DFT results

crystal & symmetry & system & method & remark & result & experiment \\
\hline
monoclinic TiRu$_{6}$Si$_{5}$ & #12 & - & r2SCAN+SOC & - & DOS within ~0.4 eV of E$_{F}$ 0.159 states/eV per atom & - \\
antiperovskite MgCo$_{3}$C & - & point defect $\mathrm{Cu_{Mg}}$, 25% Cu & r2SCAN & doubtful: the cells may be in different spin or electronic states, so their differences needn't come from the stated change & DOS within ~0.4 eV of E$_{F}$ 0.788 states/eV per atom; spin polarisation in the vicinity of the Fermi level -58.19 %; total magnetic moment per cell 16.2 μ_B; highest spin moment of any atom 1.413 μ_B & - \\
β-NbPt$_{3}$ & - & point defect $\mathrm{Mn_{Pt}}$ (site 1 of 4), 8.33% Mn & LDA & - & DOS within ~0.4 eV of E$_{F}$ 0.580 states/eV per atom; spin polarisation in the vicinity of the Fermi level -14.79 %; total magnetic moment per cell 3.232 μ_B; highest spin moment of any atom 3.304 μ_B & - \\
cubic MgCu$_{4}$Sn & #216 & point defect $\mathrm{Zn_{Sn}}$, 1 in 4 & PBEsol & - & DOS within ~0.4 eV of E$_{F}$ 0.332 states/eV per atom & - \\
cubic CrNi$_{7}$ & #225 & point defect $\mathrm{Pd_{Ni}}$ (next to 12 Ni), 1 in 28 & PBEsol & - & DOS within ~0.4 eV of E$_{F}$ 1.590 states/eV per atom; spin polarisation in the vicinity of the Fermi level -3.15 %; total magnetic moment per cell 17.52 μ_B; highest spin moment of any atom 1.982 μ_B & - \\
4H-NbSe$_{2}$ & - & point defect $\mathrm{N_{Se}}$ (site 3 of 4), 1 in 24 & rev-vdW-DF2 & - & DOS within ~0.4 eV of E$_{F}$ 0.716 states/eV per atom & - \\
trigonal Ti$_{5}$Cu$_{3}$Al$_{2}$ & #156 & point defect $\mathrm{v_{Cu}}$[0] (site 1 of 3), 40-atom cell & PBEsol & - & DOS within ~0.4 eV of E$_{F}$ 0.882 states/eV per atom & - \\
trigonal IrGe$_{4}$ & #152 & point defect $\mathrm{Bi_{Ge}}$ (site 2 of 3), 1 in 24 & r2SCAN & - & DOS within ~0.4 eV of E$_{F}$ 0.189 states/eV per atom & - \\
MgSn5 & P-62m & - & r2SCAN & doubtful & DOS within ~0.4 eV of E$_{F}$ 0.468 states/eV per atom & - \\
orthorhombic Ti$_{4}$GeN$_{2}$O & #38 & - & HSE06 & - & DOS within ~0.4 eV of E$_{F}$ 0.376 states/eV per atom & - \\
Y4SiGeTe2 & P2/m & Se substituting for Te (site 1 of 2), 1 in 8 & r2SCAN & - & DOS within ~0.4 eV of E$_{F}$ 0.164 states/eV per atom & - \\
monoclinic HfTa$_{4}$VC$_{4}$ & #10 & point defect $\mathrm{Va_{C}}$[0] (next to 2 Hf, 3 Ta and 1 V), 30-atom cell & r2SCAN+SOC & - & DOS within ~0.4 eV of E$_{F}$ 0.361 states/eV per atom & - \\
BaPdCu5P2 & P4/mmm & neutral P-on-Pd antisite, 36-atom cell & HISS & - & DOS within ~0.4 eV of E$_{F}$ 0.199 states/eV per atom & - \\
trigonal TiPtSe$_{3}$Te & #156 & point defect $\mathrm{Se_{Te}}$[0], 24-atom cell & r2SCAN+D3(BJ) & - & DOS within ~0.4 eV of E$_{F}$ 0.389 states/eV per atom & - \\
KVF2Cl2 & P4/mmm & - & r2SCAN & - & DOS within ~0.4 eV of E$_{F}$ 0.318 states/eV per atom; spin polarisation in the vicinity of the Fermi level 100 %; highest spin moment of any atom 1.809 μ_B & - \\
hexagonal Mn$_{3}$Sn & #194 & - & PBEsol & - & DOS within ~0.4 eV of E$_{F}$ 1.249 states/eV per atom; spin polarisation in the vicinity of the Fermi level 31.88 %; highest spin moment of any atom 1.647 μ_B & ordered moment = 3 μB (for Mn, by neutron diffraction) \\
C15 NbCo$_{2}$ & #227 & point defect $\mathrm{Cr_{Co}}$, 1 in 16 & HSE06 & - & DOS within ~0.4 eV of E$_{F}$ 0.792 states/eV per atom & - \\
tetragonal Mg$_{2}$TaPd$_{9}$ & #123 & point defect $\mathrm{H_{i}}$[0], 24-atom cell & HSE06 & - & DOS within ~0.4 eV of E$_{F}$ 0.403 states/eV per atom & - \\
monoclinic TiSnTaS$_{6}$ & #8 & point defect $\mathrm{Sn_{i}}$[0], 27-atom cell & optB88-vdW & - & DOS within ~0.4 eV of E$_{F}$ 0.418 states/eV per atom & - \\
monoclinic Pt$_{2}$S$_{3}$ & #12 & - & rVV10 & - & DOS within ~0.4 eV of E$_{F}$ 0.272 states/eV per atom & - \\
Sr3Si5 & P31m & As substituting for Si (8-fold site), 1 in 15 & HSE06 & - & DOS within ~0.4 eV of E$_{F}$ 0.280 states/eV per atom & - \\
trigonal NiAuAgIn$_{2}$ & #156 & point defect $\mathrm{Ag_{i}}$[0], 30-atom cell & r2SCAN+SOC & - & DOS within ~0.4 eV of E$_{F}$ 0.474 states/eV per atom & - \\
Hf3Ta2NbC6 & P-3m1 & - & r2SCAN & - & DOS within ~0.4 eV of E$_{F}$ 0.265 states/eV per atom & - \\
cubic VMnCoSi & #216 & point defect $\mathrm{Ti_{V}}$, 1 in 8 & PBEsol & - & DOS within ~0.4 eV of E$_{F}$ 0.834 states/eV per atom; spin polarisation in the vicinity of the Fermi level 41.75 %; total magnetic moment per cell 6.402 μ_B; highest spin moment of any atom 0.688 μ_B & - \\
orthorhombic Nb$_{2}$Mo$_{3}$Si$_{10}$ & #69 & - & HSE06 & - & DOS within ~0.4 eV of E$_{F}$ 0.195 states/eV per atom & - \\
monoclinic Pd$_{2}$AgCu$_{9}$Sn$_{4}$ & #6 & - & SG4 & - & DOS within ~0.4 eV of E$_{F}$ 0.302 states/eV per atom & - \\
Y3Ir7Ni2 & C2/m & - & HISS & - & DOS within ~0.4 eV of E$_{F}$ 0.551 states/eV per atom & - \\
hexagonal GaTe & #194 & point defect $\mathrm{S_{Te}}$, 1 in 16 & rVV10 & - & DOS within ~0.4 eV of E$_{F}$ 0.041 states/eV per atom & - \\
cubic Fe$_{15}$Si & #221 & point defect $\mathrm{v_{Fe}}$[0] (site 4 of 4), 32-atom cell & r2SCAN & - & DOS within ~0.4 eV of E$_{F}$ 0.615 states/eV per atom; spin polarisation in the vicinity of the Fermi level -46.55 %; total magnetic moment per cell 75.38 μ_B; highest spin moment of any atom 2.944 μ_B & - \\
B2 VRu & - & point defect $\mathrm{Cr_{V}}$, 6.25% Cr & r2SCAN & - & DOS within ~0.4 eV of E$_{F}$ 0.965 states/eV per atom; spin polarisation in the vicinity of the Fermi level 56.64 %; total magnetic moment per cell 14.55 μ_B; highest spin moment of any atom 3.206 μ_B & - \\
tetragonal Ti$_{5}$In$_{11}$ & #99 & point defect $\mathrm{Sn_{In}}$ (site 1 of 7), 1 in 22 & r2SCAN & - & DOS within ~0.4 eV of E$_{F}$ 0.511 states/eV per atom & - \\
MgRh3B & Amm2 & neutral Mg vacancy, 30-atom cell & PBEsol & - & DOS within ~0.4 eV of E$_{F}$ 0.690 states/eV per atom & - \\